With r²SCAN, we obtain for SrYHg2 in #225 an average volume per atom of 28 Å^3/atom.
As measured, NaRhO2 (R-3m) has a volume of 10.75 Å³/atom (diffraction). With r²SCAN, we obtain for NaRhO2 in #194 an average volume per atom of 11 Å^3/atom.